First-principles data

Formula; Space group; measured; Theory; Result
La5Ga4; C2/m; -; r²SCAN; "interband ε2 (0.5 eV) 71; interband ε2 (0.75 eV) 53; interband ε2 (1 eV) 39; interband ε2 (1.25 eV) 29; interband ε2 (1.5 eV) 25; interband ε2 (2 eV) 22"
Ba3Ga2(HPO3)6; R-3; -; r²SCAN; "electrons per atom (filled shells, H 1s) 1.1; band centre from the valence band top (filled shells, H 1s) -3.67 eV; electrons per atom (filled shells, P 3p) 1.5; band centre from the valence band top (filled shells, P 3p) -5.01 eV; electrons per atom (filled shells, O 2p) 5.1; band centre from the valence band top (filled shells, O 2p) -2.32 eV"
K3ZnBr5; I4/mcm; -; r²SCAN+rVV10; "mean Bader charge (K) 0.86 e; mean Bader charge (Zn) 1.01 e; mean Bader charge (Br) -0.72 e"
Ba2GaSbN; P21/m; -; r²SCAN+rVV10; states at Fermi level with spin-orbit coupling 0.39 per eV per atom
La2PdPt4Sb3; P-4m2; -; r²SCAN; formation energy -0.9 eV/atom
C6H7NO2S; Pc; volume 10.37 Å³/atom (295 K, diffraction); r²SCAN+rVV10; volume 10 Å³/atom
SrCu6Al6; Immm; -; r²SCAN; "nearest neighbours (Cu–Cu) 2.51 Å; nearest neighbours (Cu–Al) 2.53 Å; nearest neighbours (Al–Al) 2.60 Å; nearest neighbours (Sr–Al) 3.03 Å"
K2MnGeF6; R-3; -; HSE; sizes of the largest moments within atomic spheres (Mn) 4.25 μB